First-principles data

compound; space group; case; observed; theory; remark; result
Mg2Zr2Hg; I4/mmm, no. 139; -; -; PET-OMat-S (machine-learned potential); -; "isotropic shear modulus μ (Hill approximation) 25.69 GPa; Hill Young's modulus E_H 68.40 GPa; c11 79.50 GPa; c12 53.81 GPa; c13 64.53 GPa; c33 92.92 GPa"
Co4PtAl5; P4/mmm; +3.38% shear strain between [110] and [001]; -; MACE-MPA-0 (machine-learned potential); without LO-TO splitting; highest phonon wavenumber at q = 0 (without LO–TO splitting) 367 1/cm
Ti3S5Se; Cm, no. 8; -; -; SCAN+rVV10; -; electronic density of states near the Fermi level (within about 0.2 eV) 0.088 states/eV per atom
Ba2Y2LiAg3; I4mm, no. 107; uniaxial [001] strain of -1%; -; DFT-PBEsol; -; "electronic density of states near the Fermi level (within about 0.2 eV) 0.880 states/eV per atom; energy difference ΔE with respect to the unstrained lattice 0.356 meV per atom; uniaxial stress σ (positive in tension) -0.415 GPa"
V6AlSn; Amm2, no. 38; -; -; TM; -; electronic density of states near the Fermi level (within about 0.2 eV) 0.815 states/eV per atom
Ti2IrN; R-3m, no. 166; -; -; PET-OMat-S (machine-learned potential); without LO-TO splitting; highest phonon wavenumber at q = 0 (without LO–TO splitting) 596 1/cm
Cs2HgPbSe4; I-4, no. 82; -; -; DFT-r2SCAN; -; hole effective mass (harmonic mean over directions) 0.631 mₑ
Cu3N (cuprous nitride); Pm-3m, no. 221; uniaxial strain ∥ [111]: +3%, transverse dimensions constant; Cu3N (cubic anti-ReO3, Pm-3m): highest zone-centre phonon 629.1 cm⁻¹ (film, FTIR reflectivity and transmissivity); AM05; without LO-TO splitting; highest phonon wavenumber at q = 0 (without LO–TO splitting) 640 1/cm
RbLiHfF6; P312, no. 149; -; -; PET-MAD-S 1.6 (machine-learned potential); -; K_0 29 GPa
ordered MgS0.2Se0.8; Immm, no. 71; -; -; OFR2; -; hole effective mass (harmonic mean over directions) 0.604 mₑ
Mg2SnGe2O8; C2/m; -; -; DFT-PBEsol; -; formation energy per atom -2.04 eV atom⁻¹
HfRuIrTl; F-43m, no. 216; lattice parameters set to HfRuIrAl values; -; PBEsol+DMFT; -; "largest screened d-shell local moment in the paramagnetic phase 0.050 Bohr magnetons; maximum short-time (τ = 0) d-shell moment 1.417 Bohr magnetons; quasiparticle mass renormalization 1.086"
SrTa2O6 (strontium metatantalate); P-31m, no. 162; -; SrTa2O6 (orthorhombic, Pnma): band gap 4.4 eV; DFT-PBEsol; -; calculated minimum direct band gap 4.340 eV
infinite-layer CaCuO2; -; uniaxial [110] strain of +1.5%; CaCuO2 (infinite-layer, P4/mmm): highest zone-centre phonon 573 cm⁻¹ (film, 300 K, infrared reflectivity); DFT-PBEsol; without LO-TO splitting; highest phonon wavenumber at q = 0 (without LO–TO splitting) 585 1/cm
TiGeO4; I-4m2, no. 119; ε_biax = -1.2% in the (110) plane; -; SG4; -; static dielectric constant κ 17.1
ZnSnPAs; R3m, no. 160; -; -; DFT-r2SCAN; -; cell volume per atom 24.0 A^3/atom
Cd2SnGeN4; I-4, no. 82; -; -; DFT-r2SCAN; -; cell volume per atom 14.3 A^3/atom
Rh2CuAl3; P4/mmm; -; -; DFT-r2SCAN; -; "lattice parameter along the a axis 2.959 Å; unit-cell edge length c 8.993 Å; ρ_calc 7.386 g cm⁻³; average nearest-neighbour interatomic distance 2.571 Å"
ordered Ba0.5Ca0.5F2; Cmc21, no. 36; -; -; DFT-PBEsol; -; cell volume per atom 17.4 A^3/atom
MgSO4 (anhydrous magnesium sulfate); Pmn21, no. 31; -; MgSO4 (Pnma): highest zone-centre phonon 1256 cm⁻¹ (powder, Raman spectroscopy); DFT-r2SCAN; without LO-TO splitting; highest phonon wavenumber at q = 0 (without LO–TO splitting) 1235 1/cm
CuScGeS4; I-4; -; -; DFT (LDA); -; formation energy per atom -0.89 eV atom⁻¹
CsLiCu2Br4; I222; -; -; PBEsol+D3(BJ); -; hole effective mass (harmonic mean over directions) 1.743 mₑ
Sc2TeS; P63/mmc; -3.6% biaxial strain in the (0001) plane, other dimensions held; -; DFT-r2SCAN; -; electron-phonon resistivity at 300 K 23.0 μΩ·cm
FrRbAg2Te2; P-3m1, no. 164; -; -; DFT-HSE06; -; formation energy per atom -0.75 eV atom⁻¹